Computed values

TiTaMoCo (Imm2) by PET-OMat-S (machine-learned potential) => shear modulus (VRH average) 61.67 GPa, E<sub>Hill</sub> 166.0 GPa, ν<sub>H</sub> 0.346, polycrystalline P-wave velocity 5.016 km/s, polycrystalline shear wave velocity 2.434 km/s, Debye temperature Θ<sub>D</sub> from the average sound velocity 328.0 K
Pd3S (Cmcm) by r²SCAN+SOC => electronic DOS in a window of about ±0.2 eV centered on the Fermi energy 0.345 states/eV per atom
Pb<sub>7</sub>Se<sub>3</sub>Te<sub>4</sub> (R-3m) by PBEsol => average electron effective mass 0.12 m_0
1T-PdSe<sub>2</sub> (P-3m1), uniaxial [0001] strain of +2.4%, laterally clamped by LDA => electronic DOS in a window of about ±0.2 eV centered on the Fermi energy 0.404 states/eV per atom, ⟨v<sub>F</sub>⟩ 5.718 10⁵ m/s, strain energy 2.948 meV/atom, σ (uniaxial, tension positive) 2.012 GPa
Ca2HfBiO6 (#146), ε = +3% along [1-100], all other strain components zero by MACE-MPA-0 (machine-learned potential) => strain energy 8.657 meV/atom, σ (uniaxial, tension positive) 6.260 GPa
ordered Ca<sub>0.5</sub>Sr<sub>0.5</sub>Sc<sub>2</sub>O<sub>4</sub> (P-31m) by HSE06 => V/N 16.4 Å³/atom
Y3C2 (R-3m) by SevenNet-0 (machine-learned potential) => K<sub>0</sub> 66 GPa
C<sub>9</sub>H<sub>9</sub>ClN<sub>2</sub>O<sub>2</sub> (P-1), (001) biaxial strain, ε<sub>∥</sub> = +2.4%, ε<sub>⊥</sub> = 0 by LDA (remark: doubtful) => average electron effective mass 2.97 m_0
ordered LiBTe<sub>0.25</sub>S<sub>0.25</sub>Se<sub>1.5</sub> (P1) by HSE06 => V/N 17.7 Å³/atom
TaMoRuCo<sub>4</sub>Rh (Amm2), ε_[100] = +1.5%, uniaxial by r²SCAN => maximum distance from Mo to its first-shell neighbors 2.677 angstrom, mean ε<sub>trans</sub> -0.364 %
BaSrRhH<sub>5</sub> (Imm2) by DD-PBE0 => calculated direct gap E<sub>g</sub>,dir 1.171 eV
wurtzite ZnSe (P6<sub>3</sub>mc), ε_[11-20] = +1.5%, uniaxial by PET-MAD-S 1.6 (machine-learned potential) => V/N 22.9 Å³/atom [measured: unstrained ZnSe (P63mc): volume 22.39 Å³/atom (diffraction)]